lithium hexafluorosilicate in No. 164
functional: r2SCAN, of the electrons alone, at long wavelengths
refractive index (RI): 1.272
birefringence δ: 0.013

GaBe2CuS4 in No. 82
functional: hybrid DFT (HSE06)
average volume per atom: 16 Å3/atom

AlSrSiH in No. 156
functional: DFT (r2SCAN)
conduction-band density of states effective mass: 1.82 m₀
smallest principal value of the conduction-band effective mass tensor: 0.25 m₀
heaviest principal electron mass: 1.65 m₀
CB to CB+1 separation ΔE at the CBM k-point: 1.78 eV
hole density-of-states effective mass: 0.95 m₀
smallest principal effective mass of holes: 0.68 m₀

Mg3AsN in No. 63
functional: hybrid DFT (HSE06)
computed VBM–CBM gap: 0.0 eV

Mg4KAs3 in No. 123
functional: DFT (r2SCAN)
average volume per atom: 25 Å3/atom

LiLuTe2 in P-3m1
functional: r2SCAN+rVV10
enthalpy of formation: -1.5 eV atom⁻¹

Ca3Y5Cu2Zn2 in P4/mmm
functional: DFT (r2SCAN)
ρ_calc: 4.20 g/cm³
formation energy with respect to competing phases: 61 meV/atom
energy of cohesion: 3.28 eV atom⁻¹
density of states at the Fermi energy: 0.64 per eV per atom

Bi2HgSe2Cl4 in C2/m
functional: DFT (r2SCAN)
ε_∞: 6.25
frequency of the softest optical mode at the Brillouin-zone center: 20 cm^-1
maximum zone-center phonon frequency with LO-TO splitting: 254 cm^-1
average frequency ω_avg of the polar lattice vibrations: 23 cm^-1

Sn2SrAs2 in No. 166
functional: r2SCAN+rVV10
net magnetization: 0.0 μB per atom

CrThB4 in No. 55
functional: DFT (r2SCAN)
average volume per atom: 11 Å3/atom
lab value: volume = 10.76 Å³/atom (diffraction)

ZrAsS in No. 129
functional: DFT (PBE)
net magnetization: 0.0 μB per atom

LuCo2B2 in I4/mmm
functional: DFT (r2SCAN)
enthalpy of formation: -0.5 eV atom⁻¹

Sn3Ca2Te5 in No. 139, gap: own, wavelength: 589, thickness: 500
functional: r2SCAN+rVV10
computed optical absorption edge minus bandgap: 0.03 eV
computed Kane energy E_P of the lowest direct interband transition: 2.29 eV
polarization anisotropy of the absorption onset: 0.30 eV
theoretical maximum solar cell efficiency for a film 500 nm thick: 17.0 %
birefringence (λ = 589 nm): 3.329

In2Tl2Sr in No. 139
functional: DFT (r2SCAN)
computed VBM–CBM gap: 0.0 eV

NaSbO2 in C2/c
functional: DFT (r2SCAN)
enthalpy of formation: -1.6 eV atom⁻¹

LiSi2BO6 in No. 4
functional: DFT (r2SCAN)
enthalpy of formation: -2.8 eV atom⁻¹

copper scandium oxide in No. 13
functional: DFT (r2SCAN)
remark: without LO-TO splitting
highest-frequency Γ mode without LO–TO splitting: 638 cm^-1

Hf2N2Se in No. 71
functional: r2SCAN+rVV10
ρ_calc: 8.89 g/cm³
formation energy with respect to competing phases: 58 meV/atom
energy of cohesion: 7.05 eV atom⁻¹

BaLi2GeS4 in No. 121
functional: vdW-DF-cx
ρ_calc: 3.32 g/cm³
formation energy with respect to competing phases: -24 meV/atom
lab value: density = 3.303 g/cm³ (tetragonal, calculated from X-ray cell)

MgPoF6 in No. 148
functional: DFT (r2SCAN)
net magnetization: 0.0 μB per atom

RuSc2Lu in No. 121
functional: DFT (r2SCAN)
Fermi speed: 1.69 10⁵ m/s

Cs4TeS5 in P1
functional: hybrid DFT (HSE06)
computed VBM–CBM gap: 2.2 eV

AuSrSi3 in No. 107
functional: DFT (r2SCAN)
enthalpy of formation: -0.4 eV atom⁻¹

cesium borohydride in No. 137
functional: r2SCAN+rVV10
average volume per atom: 16 Å3/atom